Calculated properties

Q: What does DFT (PBEsol) give for the barium tin sulfide Ba2SnS4 in Ama2?
A: The theoretical lowest direct bandgap is 2.406 eV.

Task: estimate the optB88-vdW result for the titanium manganese rhodium silicide TiMnRhSi in F-43m.
Answer: volume 13 Å³/atom

Experimentally, BaCuF4 (Cmc21) has a volume of 14.46 Å³/atom (diffraction).
Task: estimate the SevenNet-l3i5 (machine-learned potential) result for BaCuF4 in P4/mbm.
Answer: volume 17 Å³/atom

Task: estimate the HSE06 hybrid DFT result for Ga4HgSb4Te in R3m ([11-20] axis strained uniaxially by -2%).
Answer: theoretical energy gap 0.4 eV

Task: estimate the HSE06 hybrid DFT result for the calcium aluminum nitride Ca3AlN3 in P4/mmm.
Answer: frequency of the lowest Γ-point optical mode (negative values denote imaginary frequencies) 114.8 cm^-1

Q: What does DFT (PBEsol) give for MgO8S2Sr in P-3m1 (remark: doubtful)?
A: The hole effective mass (harmonic mean over directions) is 2.337 m_0.

Q: What does DFT (PBEsol) give for MnCuGa intermetallic in P63/mmc?
A: The theoretical energy gap is 0.0 eV.

Q: What does r2SCAN meta-GGA give for P2SZr2 in I4/mmm?
A: The DOS near E_F (about ±0.2 eV) is 0.173 states/eV per atom.